DFT results

## La2O4Zn (I4/mmm, no. 139)
AM05 results
remark: doubtful: it includes the strain energy of another functional's geometry
energy of formation: -2.84 eV/atom

## AuMgPbY (F-43m, no. 216), +1% biaxial strain in the (001) plane
MS2 results
volume: 22.9 Å³/atom

## ordered GaSe0.5S0.5 (Cm, no. 8)
PBE+D3(BJ) results
mean distance from the Ga site to its 4 nearest neighbours: 2.428 Å

## zinc-blende SZn (F-43m, no. 216), -2.4% biaxial strain in the (001) plane
Stillinger-Weber (force field) results
volume: 19.4 Å³/atom
experimental value: unstrained SZn (F-43m): volume 19.78 Å³/atom (diffraction)

## C7HfTa4W2 (R3m, no. 160), -1.5% biaxial strain in the (0001) plane
DFT-r2SCAN results
strain normal to the (0001) plane: 1.252 %

## NbO4Y (Cmmm, no. 65), at 5 GPa
DFT (LDA) results
mean electron mass: 0.84 m_e

## Ti3NbCo12 (Cmmm), at 2.5 GPa
DFT-PBEsol results
density of states within about 0.4 eV of the Fermi level: 1.244 states/eV per atom

## Bi (Im-3m)
AM05 results
volume: 30.0 Å³/atom
experimental value: Bi (R-3m): volume 35.38 Å³/atom (diffraction)